Computed values

CaAu₂GaGe (space group I4mm, tetragonal) by HSE => computed electronic band gap 0.00 eV
YTiCu (space group P4/nmm) by HSE => computed electronic band gap 0.00 eV
NbCo₂Cu (space group P4/mmm, tetragonal), constrained to the NbRh₂Cu lattice by PBEsol+SOC => computed electronic band gap 0.00 eV
InBi (space group P4/nmm), +1.6% biaxial strain in the (001) plane by r²SCAN (remark: doubtful: it relaxed to a cell whose proportions differ from the given one's by over 8%) => computed electronic band gap 0.00 eV
Hf₃ScN (space group Cmcm, orthorhombic) by r²SCAN => computed electronic band gap 0.00 eV
NbS2 (space group R3m), on the lattice of NbSe2 by vdW-DF3-opt2 => computed electronic band gap 0.00 eV; vs observed: unstrained NbS2 (phase not stated): band gap = 0 eV (a metal, no gap)
CuInSSe (space group I2₁2₁2₁, orthorhombic), -2.25% axial strain in the [001] direction by HSE => computed electronic band gap 1.04 eV; vs observed: unstrained CuInSSe (alloy, I-42d): band gap = 1.2 eV
Sn₃Ge₂Pb₇ (space group Cm, monoclinic) by optPBE-vdW => computed electronic band gap 0.00 eV
AlGa₂ (space group Fd-3m, cubic) by r²SCAN => computed electronic band gap 0.00 eV
LaIrZn (space group P-6m2, hexagonal) by HSEsol => computed electronic band gap 0.00 eV
Cu₂AuSn₂ (space group P3m1, trigonal), external pressure of 3 GPa by HSE => computed electronic band gap 0.00 eV
HfZr₂ScGa₄Sb₄ (space group Imm2, orthorhombic) by HSE => computed electronic band gap 0.00 eV
SrBe₂P₂ (space group I4/mmm, tetragonal) by HSE => computed electronic band gap 1.31 eV
PdNi (space group Pm-3m, cubic) by WC => computed electronic band gap 0.00 eV
GeC (space group P42/mnm) by HISS => computed electronic band gap 3.41 eV
Cd₃PbSe₄ (space group Pm-3m, cubic) by HSEsol => computed electronic band gap 0.00 eV
CsRb₂Ir₃Se₆ (space group Cm, monoclinic), constrained to the CsRb₂Ir₃S₆ lattice by DD-r2SCANH => computed electronic band gap 2.12 eV
YGaV2O8 (space group I-4) by r2SCAN+D3(BJ)-ATM => computed electronic band gap 2.27 eV
AgAu₂Al (space group Cm, monoclinic), constrained to the MgAu₂Al lattice by vdW-DF3-opt1 => computed electronic band gap 0.00 eV
InHI (space group Immm, orthorhombic) by HSE => computed electronic band gap 1.93 eV
Zn₂C (space group P-3m1, trigonal) by DFT-LDA => computed electronic band gap 0.00 eV
Hg₃ZnS₂Se₂ (space group Cmm2, orthorhombic) by DFT-LDA => computed electronic band gap 0.00 eV
silicon(IV) oxide (space group C222₁, orthorhombic), external pressure of 4 GPa by r²SCAN => computed electronic band gap 6.57 eV; vs observed: SiO2 (quartz, P3121) at ambient pressure: band gap = 9.0 eV (approximate)
TiPd₇ (space group Fm-3m, cubic), (001) biaxial strain, ε_∥ = +3%, ε_⊥ = 0 by HSE => computed electronic band gap 0.00 eV